First-principles data

crystal & symmetry & case & functional & calculated band gap [eV] & experiment \\
\hline
cubic SrS & Pm$\bar{3}$m & at p = 1.5 GPa & SOGGA11-X & 4.38 & SrS (Fm-3m) at ambient pressure: band gap 4.32 eV (an indirect gap, at an unstated temperature) \\
rhombohedral La$_2$GeCl$_2$ & R$\bar{3}$m & under biaxial strain of +2.4% in the (0001) plane & B3PW91 & 1.42 & - \\
orthorhombic NiCuAl & Imma & at p = 3 GPa & HSEsol & 0.00 & - \\
trigonal BaFeS$_2$O$_8$ & P$\bar{3}$m1 & ε_[0001] = -1.5%, uniaxial & r2SCAN0 & 5.22 & - \\